Ag2CdSSnTe3 (Cm) by r2SCAN+rVV10 → cell volume per atom 31 A^3/atom
CuO2Rb (Cmcm) by phonons at Γ and the response to a field (r2SCAN+U) → ε_static as supplied to AMSET 6.2, effective POP energy 25 meV
AlLu3O6 (R-3) by r2SCAN → net spin moment 0.0 μB/atom
rhombohedral perovskite lanthanum aluminium oxide by r2SCAN, of the electrons alone, at long wavelengths → linear birefringence 0.012, refraction index 2.097 [measured: refractive index 2 (at 1240 nm, spectroscopic ellipsometry)]